First-principles data

With r2SCAN+D3(BJ)-ATM, we obtain for hexagonal Na2ZrF6 (disodium hexafluorozirconate) (space group P-62m, hexagonal) a V/N of 11.1 Å^3/atom. Measurements on Na2ZrF6 (P21/c) find a volume of 13.34 Å³/atom (diffraction).

Calculations on Ba2ZrSnO6 (space group Fm-3m) (at 3 GPa) with PET-MAD-S 1.6 (machine-learned potential) yield a V/N of 14.2 Å^3/atom.

Calculations on cubic Pt3Rh (space group Pm-3m, cubic) with SCAN yield a V/N of 14.4 Å^3/atom.

With r2SCAN+rVV10, we obtain for orthorhombic Ti4AuAg (space group Cmmm, orthorhombic) a V/N of 16.8 Å^3/atom.

With AM05, we obtain for wurtzite ZnO (space group P63mc) (+0.8% biaxial strain in the (10-10) plane) a V/N of 11.9 Å^3/atom. Measurements on unstrained ZnO (P63mc) find a volume of 11.90 Å³/atom (298 K, diffraction).

With r²SCAN, we obtain for tetragonal ZnSiN2 (zinc silicon nitride) (space group I-42d, tetragonal) (under biaxial strain of +3% in the (110) plane) a V/N of 10.7 Å^3/atom.

With MACE-MPA-0 (machine-learned potential), we obtain for cubic Y6InBiO2 (space group Fm-3m, cubic) a V/N of 22.2 Å^3/atom.

With HSE, we obtain for orthorhombic W3VCN (space group Imm2, orthorhombic) (under biaxial strain of +1.5% in the (010) plane) a V/N of 11.9 Å^3/atom.